Simulation summary

We ran MACE-MPA-0 (machine-learned potential) on AlInP$_{2}$ in P-4m2 (remark: without LO-TO splitting) and found that its ω$_{max}$(Γ) is 392 cm^-1. When ZnBa$_{2}$N$_{2}$ in I4/mmm (-3% biaxial strain parallel to (100), zero out-of-plane strain) is calculated with LDA (remark: without LO-TO splitting), the ω$_{max}$(Γ) is 692 cm^-1. We ran PBEsol on BaTe$_{3}$ in P-42$_{1}$m (+2.4% [100] uniaxial strain) (remark: without LO-TO splitting) and found that its ω$_{max}$(Γ) is 146 cm^-1. We ran SevenNet-0 (machine-learned potential) on RbThCuS3 in Cmcm (remark: without LO-TO splitting) and found that its ω$_{max}$(Γ) is 308 cm^-1. When NaCuAs in P63/mmc is calculated with WC (remark: without LO-TO splitting), the ω$_{max}$(Γ) is 263 cm^-1. When TiSiO$_{4}$ in F-43m is calculated with PBE (remark: without LO-TO splitting), the ω$_{max}$(Γ) is 1053 cm^-1. When NbPtS$_{2}$Se$_{2}$ in P3m1 is calculated with GFN1-xTB (tight binding) (remark: doubtful: it relaxed to a cell whose proportions differ from the given one's by over 8%; without LO-TO splitting), the ω$_{max}$(Γ) is 260 cm^-1. Experimentally, TiO2 (I41/amd) has a highest zone-centre phonon of 639 cm⁻¹ (anatase, powder, Raman). We ran PBE on anatase TiO$_{2}$ (remark: without LO-TO splitting) and found that its ω$_{max}$(Γ) is 603 cm^-1. We ran PET-MAD-S 1.6 (machine-learned potential) on Mo$_{5}$W$_{3}$N$_{8}$ in Cm (remark: without LO-TO splitting) and found that its ω$_{max}$(Γ) is 599 cm^-1. We ran MACE-MPA-0 (machine-learned potential) on CuAu-ordered Ga$_{2}$SbAs (remark: without LO-TO splitting) and found that its ω$_{max}$(Γ) is 226 cm^-1. When TiZrBa$_{2}$O$_{6}$ in P4mm (ε$_{biax}$ = -1.5% in the (001) plane) is calculated with PBEsol (remark: without LO-TO splitting), the ω$_{max}$(Γ) is 802 cm^-1. We ran PET-MAD-S 1.6 (machine-learned potential) on MgZn in P-6m2 (+1.5% biaxial strain in the (0001) plane, other dimensions held) (remark: without LO-TO splitting) and found that its ω$_{max}$(Γ) is 251 cm^-1. We ran PET-OMat-S (machine-learned potential) on InAuSb2 in R3m (remark: without LO-TO splitting) and found that its ω$_{max}$(Γ) is 150 cm^-1. When MgCd$_{4}$Se$_{5}$ in I-4m2 is calculated with PBEsol (remark: without LO-TO splitting), the ω$_{max}$(Γ) is 295 cm^-1. We ran r²SCAN on AlIrRuTi in P4mm (+3.6% biaxial strain parallel to (110), zero out-of-plane strain) (remark: without LO-TO splitting) and found that its ω$_{max}$(Γ) is 365 cm^-1. We ran PBE on Al$_{2}$SbAs in R3m (remark: without LO-TO splitting) and found that its ω$_{max}$(Γ) is 346 cm^-1. When Mg2ZrO4 in Fd-3m is calculated with r²SCAN (remark: without LO-TO splitting), the ω$_{max}$(Γ) is 774 cm^-1. As measured, CuSbS2 (orthorhombic chalcostibite, Pnma) has a highest zone-centre phonon of 332 cm⁻¹ (film, Raman spectroscopy). We ran LDA on CuSbS$_{2}$ in P3m1 (remark: without LO-TO splitting) and found that its ω$_{max}$(Γ) is 344 cm^-1. When GaIn$_{3}$N$_{4}$ in Pm (+1.2% shear, axes [010] and [100]) is calculated with GFN1-xTB (tight binding) (remark: without LO-TO splitting), the ω$_{max}$(Γ) is 446 cm^-1. When NbTa$_{2}$CN$_{2}$ in Pm is calculated with PET-OMat-S (machine-learned potential) (remark: without LO-TO splitting), the ω$_{max}$(Γ) is 710 cm^-1. When GaAg$_{6}$Sb in Pmm2 is calculated with PET-OMAD-S (machine-learned potential) (remark: without LO-TO splitting), the ω$_{max}$(Γ) is 164 cm^-1. When SnSi$_{3}$ in P3m1 is calculated with PBEsol (remark: without LO-TO splitting), the ω$_{max}$(Γ) is 457 cm^-1. As measured, unstrained SiC (3C (zinc blende), F-43m) has a highest zone-centre phonon of 797.5 cm⁻¹ (292 K, FTIR reflectance). When 3C-SiC in F-43m ([001] axis strained by +2.4%, remaining dimensions unchanged) is calculated with RPBE (remark: without LO-TO splitting), the ω$_{max}$(Γ) is 749 cm^-1. We ran PBE on NaGa4 in I4/mmm (-2.4% biaxial strain in the (001) plane) (remark: without LO-TO splitting) and found that its ω$_{max}$(Γ) is 230 cm^-1. We ran PBEsol on Rb2TaNbO6 in Fm-3m (remark: without LO-TO splitting) and found that its ω$_{max}$(Γ) is 851 cm^-1. We ran SevenNet-l3i5 (machine-learned potential) on Ga$_{2}$CO in R3m (remark: without LO-TO splitting) and found that its ω$_{max}$(Γ) is 648 cm^-1. We ran r²SCAN on Al$_{2}$NP in P3m1 (remark: without LO-TO splitting) and found that its ω$_{max}$(Γ) is 661 cm^-1. When alpha-Ti in P6$_{3}$/mmc (ε$_{biax}$ = +2.4% in the (0001) plane) is calculated with MEAM (force field) (remark: without LO-TO splitting), the ω$_{max}$(Γ) is 254 cm^-1. Measurements on AgF (Fm-3m) find a zone-centre TO phonon of 176 cm⁻¹ (low temperature). We ran PBE+D3(BJ) on B1 AgF (remark: doubtful; without LO-TO splitting) and found that its ω$_{max}$(Γ) is 198 cm^-1. When TiPbO3 (tetragonal, P4mm) is measured, the highest zone-centre phonon is 794 cm⁻¹ (single crystal, A1(LO3) mode, Raman). We ran PBEsol on cubic TiPbO$_{3}$ (relaxed from Pm-3m) (remark: without LO-TO splitting) and found that its ω$_{max}$(Γ) is 487 cm^-1. When Cs2AgAlCl6 in Fm-3m is calculated with PBEsol (remark: without LO-TO splitting), the ω$_{max}$(Γ) is 315 cm^-1. We ran PBEsol on beta-Pd$_{3}$Mg in Pm-3m (remark: without LO-TO splitting) and found that its ω$_{max}$(Γ) is 268 cm^-1.